DFT results

crystal & space group & system & method & result & expt. \\
\hline
AcOF & R3̄m, No. 166 & - & HSE & calculated least direct gap 5.88 eV & - \\
orthorhombic InAgSe₂ & - & - & HSE & calculated least direct gap 1.04 eV & InAgSe2 (chalcopyrite, I-42d): band gap 1.24 eV (direct) \\
LiLu5Ti2O12 & P-1 & - & r2SCANh & calculated least direct gap 4.64 eV; density 8.47 g/cm³ & - \\
Pb6Cu2Sn2Se9 & C2/m & - & r²SCAN & calculated least direct gap 0.24 eV & - \\
NbOsK₂O₆ & P6₃mc, No. 186 & - & r²SCAN & calculated least direct gap 1.07 eV & - \\
V₃ScO₆ & P1, No. 1 & - & r2SCAN+U & calculated least direct gap 1.20 eV & - \\
NbCsO₃ & P4mm, No. 99 & - & r2SCAN+rVV10 & calculated least direct gap 3.02 eV & - \\
PdCs₂Br₄ & Cmce, No. 64 & - & HSE & calculated least direct gap 1.79 eV & - \\
YMoN3 & Pna21 & - & HSE & calculated least direct gap 2.19 eV & - \\
beta-CoO₂H & - & NM calculation & r²SCAN & calculated least direct gap 1.83 eV & - \\
Cs₂PaO₂F₅ & P1, No. 1 & - & r²SCAN & calculated least direct gap 2.62 eV & - \\
SnHgCs₂ & Cmcm, No. 63 & NM calculation & r²SCAN & calculated least direct gap 0.57 eV & - \\
TaHf₂LuO₈ & Cmc2₁, No. 36 & - & GGA-PBEsol & calculated least direct gap 3.90 eV & - \\
ScKS₂ & R3̄m, No. 166 & - & HSE & calculated least direct gap 3.70 eV & - \\
chalcopyrite-type LiPN₂ & - & - & HSEsol & calculated least direct gap 5.95 eV; density 3.00 g/cm³ & - \\
RuSi4P4 & P1 & - & HSE & calculated least direct gap 2.43 eV & - \\
CdTl₂GeSe₄ & I4̄2m, No. 121 & - & HSE & calculated least direct gap 1.12 eV & band gap 1.71 eV (tetragonal) \\
ZrS₂ & P4₂/nmc, No. 137 & - & HSE & calculated least direct gap 3.21 eV & - \\
AuLiI₄ & P2₁/c, No. 14 & - & HSE06+D3 & calculated least direct gap 1.30 eV; calculated band gap with spin-orbit coupling 0.83 eV; density 6.32 g/cm³; energy above competing phases -13 meV/atom & - \\
CrNaCsN₂ & C2/m, No. 12 & - & r²SCAN & calculated least direct gap 0.81 eV & - \\
Be2SeS & I-42d & - & HSEsol & calculated least direct gap 3.52 eV; density 3.49 g/cm³; energy above competing phases 9 meV/atom & - \\
SiO₂ & R3̄m, No. 166 & - & r2SCAN+rVV10 & calculated least direct gap 5.75 eV & SiO2 (P42/mnm): optical gap 8.75 eV (single crystal, 290 K, optical absorption threshold) \\
NiSr₄Ge₃O₁₂ & C2/m, No. 12 & NM calculation & r²SCAN & calculated least direct gap 2.12 eV & - \\
Cs2AgLuBr6 & Fm-3m & - & HSE & calculated least direct gap 4.55 eV; density 4.75 g/cm³; energy above competing phases 3 meV/atom & - \\
CaB₂O₄ & Ama2, No. 40 & - & r²SCAN & calculated least direct gap 5.94 eV & - \\
TlV2F7 & P-1 & - & HSE & calculated least direct gap 2.15 eV & - \\
Mn₂Tl₂Cs₅F₁₁ & Amm2, No. 38 & - & r2SCAN+U & calculated least direct gap 2.78 eV & - \\
Pd₂IBrCl₂ & P1, No. 1 & - & HSE & calculated least direct gap 1.77 eV & - \\
PaBaKO₄ & P4/mmm, No. 123 & - & HSE & calculated least direct gap 4.54 eV & - \\
BiCs & P2₁2₁2₁, No. 19 & - & HSE06+D3 & calculated least direct gap 0.86 eV; density 6.25 g/cm³; energy above competing phases 16 meV/atom & - \\
Fe3Ti5O12 & P1 & - & r2SCAN+U & calculated least direct gap 0.79 eV & - \\
EuSO4 & I-42m & - & r2SCAN+rVV10 & calculated least direct gap 1.40 eV & - \\